Calculations on CoPd (P4/mmm) (spins alternating (110) planes) with GGA-PBEsol yield a density of states within about 0.4 eV of the Fermi level of 2.250 states/eV per atom and a largest spin moment on one atom of 1.536 μB. In experiments on CoPd (alloy, Fm-3m), the ordered moment is 2 μB (for Co, neutron diffuse scattering).